DFT results

MgCdSn2O6 (R3), +1.5% uniaxial strain along [0001] | PBE | calculated band gap 1.75 eV
rhombohedral ScInGaAlO6 (#146), (0001) in-plane biaxial strain of -1.5% | PBE | calculated band gap 3.26 eV
cubic AlB3N4 (#215), uniaxial strain ε = +3% along [111] | PBEsol | calculated band gap 3.33 eV
CsNaF2 (P4/mmm) | GW (G₀W₀@PBE) | calculated band gap 7.14 eV
orthorhombic SrPbSiGeO6 (#47), (001) in-plane biaxial strain of +1.5% | GW (G₀W₀@PBE) | calculated band gap 2.04 eV
fluorite strontium chloride (#225), in the unit cell of BaCl2 | PBE0@PBE | calculated band gap 6.89 eV; vs experiment: unstrained SrCl2 (Fm-3m): band gap 7.5 eV (Cl K and L2)
α-cristobalite-like carbon dioxide, (001) in-plane biaxial strain of -2.4% | GW (G₀W₀@PBE) | calculated band gap 9.72 eV
cubic ReRhPdSn (#216), P = 15 GPa | WC | calculated band gap 0.00 eV